Computed values

Compound & Symmetry & Case & Method & Result & measured \\
\hline
ordered Ta0.5Nb0.5C & P4/mmm & - & PET-OMAD-S (machine-learned potential) & shear modulus (Hill average) 142.2 GPa; Young's modulus (Hill average) 366.7 GPa; highest zone-centre vibration of the computed cell 607.7 cm⁻¹; energy of mixing from TaC and NbC in the Fm-3m structure -4.204 meV/atom; Poisson's ratio (Hill average) 0.289; longitudinal speed of sound in a polycrystal 6.527 km/s & - \\
NaI & Fm-3m & - & DFT (PBEsol) & shear modulus (Hill average) 9.13 GPa; Young's modulus (Hill average) 23.25 GPa; elastic constant C11 36.05 GPa; elastic constant C12 7.62 GPa; elastic constant C44 6.74 GPa; highest zone-centre vibration of the computed cell 128.3 cm⁻¹ & shear modulus 8.4 GPa, Young's modulus 21.85 GPa (NaCl structure, polycrystal, 298 K, Voigt-Reuss-Hill average of single-crystal constants, from single-crystal elastic constants), C11 30.07 GPa (cubic, single crystal, 300 K), C12 9 GPa (single crystal), C44 7.4 GPa (NaCl structure, single crystal, 298 K, adiabatic, ultrasonic) \\
Li2O & Fm-3m & - & DFT (PBEsol) & shear modulus (Hill average) 71.21 GPa; Young's modulus (Hill average) 166.3 GPa; elastic constant C11 209.5 GPa; elastic constant C12 20.36 GPa; elastic constant C44 58.83 GPa; Poisson's ratio (Hill average) 0.168 & Young's modulus 140 GPa (ceramic), C11 216 GPa, C12 25 GPa, C44 59 GPa (300 K, inelastic neutron scattering) \\
B3 aluminum phosphide & - & - & DFT (LDA) & shear modulus (Hill average) 47.48 GPa; Young's modulus (Hill average) 121.1 GPa; elastic constant C11 132.8 GPa; elastic constant C12 68.65 GPa; elastic constant C44 61.78 GPa; highest zone-centre vibration of the computed cell 441.5 cm⁻¹ & - \\
w-boron nitride & P63mc & applied [1-100]–[0001] shear of +3% & DFT (PBEsol) & shear modulus (Hill average) 390.0 GPa; Young's modulus (Hill average) 875.1 GPa; energy relative to the unstrained cell 5.519 meV/atom; shear stress 10.01 GPa; Poisson's ratio (Hill average) 0.122 & BN (F-43m): Poisson's ratio 0.12 (single crystal, dense-aggregate value from single-crystal elastic constants); unstrained BN (cubic, F-43m): shear modulus 409 GPa (isotropic average); unstrained BN (hexagonal, P63/mmc): Young's modulus 84 GPa (ceramic) \\
YNi2 & Fd-3m & - & PET-OMAD-S (machine-learned potential) & shear modulus (Hill average) 52.51 GPa; Young's modulus (Hill average) 137.8 GPa; elastic constant C11 177.1 GPa; elastic constant C12 94.29 GPa; elastic constant C44 61.58 GPa; Poisson's ratio (Hill average) 0.312 & - \\
HfZrTiN3 & I4mm & - & PET-OMAD-S (machine-learned potential) & shear modulus (Hill average) 148.8 GPa; Young's modulus (Hill average) 372.3 GPa; elastic constant C11 450.7 GPa; elastic constant C12 213.2 GPa; elastic constant C13 110.8 GPa; elastic constant C33 477.9 GPa & - \\
sphalerite-type cadmium selenide & - & under biaxial strain of +0.8% in the (001) plane & DFT (PBEsol) & shear modulus (Hill average) 15.45 GPa; Young's modulus (Hill average) 42.12 GPa; energy relative to the unstrained cell 0.450 meV/atom; mean in-plane stress, positive in tension 0.363 GPa; Poisson's ratio (Hill average) 0.363 & CdSe (F-43m): Young's modulus 53 GPa (film, on GaSb (211)B substrate, nanoindentation); unstrained CdSe (P63mc): shear modulus 15.3 GPa, Poisson's ratio 0.37 \\
B1 potassium iodide & - & - & DFT (PBE) & shear modulus (Hill average) 5.68 GPa; Young's modulus (Hill average) 14.48 GPa; elastic constant C11 24.33 GPa; elastic constant C12 3.85 GPa; elastic constant C44 3.75 GPa; Poisson's ratio (Hill average) 0.274 & shear modulus 5.96 GPa (NaCl structure, polycrystal, 298 K, Voigt-Reuss-Hill average of single-crystal constants, from single-crystal elastic constants), Young's modulus 14 GPa, C11 27.1 GPa (cubic, single crystal, 300 K), C12 4.3 GPa (adiabatic), C44 3.7 GPa (rocksalt), Poisson's ratio 0.29 (isotropic average of measured elastic constants) \\
rock-salt LiBr & Fm-3m & at 10 GPa & PET-OMAD-S (machine-learned potential) & shear modulus (Hill average) 35.00 GPa; Young's modulus (Hill average) 91.18 GPa; elastic constant C11 144.0 GPa; elastic constant C12 43.58 GPa; elastic constant C44 27.39 GPa; Poisson's ratio (Hill average) 0.303 & LiBr (Fm-3m) at ambient pressure: C11 39.4 GPa (single crystal, 298 K), C12 18.7 GPa (300 K); LiBr (NaCl structure, Fm-3m) at ambient pressure: Young's modulus 37.67 GPa (polycrystal, 298 K, Voigt-Reuss-Hill average of single-crystal constants, from single-crystal elastic constants); LiBr (rock salt, Fm-3m) at ambient pressure: shear modulus 15.06 GPa (295 K, Hill average of single-crystal elastic constants, ultrasonic pulse), Poisson's ratio 0.259 (300 K, Hill average of single-crystal elastic constants, ultrasonic pulse); LiBr (rocksalt, Fm-3m) at ambient pressure: C44 19.3 GPa \\
sellaite (magnesium fluoride) & - & - & DFT (PBEsol) & shear modulus (Hill average) 51.70 GPa; Young's modulus (Hill average) 132.6 GPa; elastic constant C11 136.9 GPa; elastic constant C12 92.01 GPa; elastic constant C13 64.34 GPa; elastic constant C33 201.1 GPa & shear modulus 53.9 GPa, Young's modulus 142 GPa (polycrystal, 293 K, hot pressed), C11 138 GPa (single crystal), C12 89.5 GPa (sellaite, single crystal), C13 62 GPa (single crystal), C33 201 GPa (single crystal) \\
KYO2 & R-3m & - & DFT (LDA) & shear modulus (Hill average) 59.49 GPa; Young's modulus (Hill average) 148.6 GPa; elastic constant C11 220.6 GPa; elastic constant C12 62.52 GPa; elastic constant C13 44.12 GPa & - \\
In3BN4 & P-43m & - & DFT (PBEsol) & shear modulus (Hill average) 79.79 GPa; Young's modulus (Hill average) 207.4 GPa; highest zone-centre vibration of the computed cell 684.8 cm⁻¹; energy of mixing from BN and InN in the F-43m structure 298.7 meV/atom; Poisson's ratio (Hill average) 0.300; longitudinal speed of sound in a polycrystal 6.366 km/s & - \\
half-Heusler ScPtSb & F-43m & - & DFT (PBEsol) & shear modulus (Hill average) 59.10 GPa; Young's modulus (Hill average) 153.3 GPa; elastic constant C11 190.3 GPa; elastic constant C12 93.36 GPa; elastic constant C44 67.47 GPa & - \\
TiTaB2 & P4/mmm & - & MACE-MPA-0 (machine-learned potential) & shear modulus (Hill average) 145.4 GPa; Young's modulus (Hill average) 362.0 GPa; elastic constant C11 421.7 GPa; elastic constant C12 206.0 GPa; elastic constant C13 80.96 GPa; elastic constant C33 551.5 GPa & - \\
wakefieldite (yttrium orthovanadate) & - & - & DFT (PBEsol) & shear modulus (Hill average) 50.70 GPa; Young's modulus (Hill average) 135.5 GPa; elastic constant C11 248.0 GPa; elastic constant C12 50.60 GPa; elastic constant C13 87.23 GPa; elastic constant C33 316.1 GPa & Young's modulus 133 GPa, C11 244.5 GPa (zircon, 300 K, ultrasonic), C12 48.9 GPa, C13 81.2 GPa, C33 313.7 GPa (zircon, 300 K, ultrasonic) \\